[HSE06@PBE] 3R-MoS₂, 2D sheet, number of layers: 3 (remark: doubtful): ionization potential = 5.46 eV; vs expt.: MoS2 (2H monolayer, P63/mmc): ionisation energy = 6.02 eV (monolayer, UPS)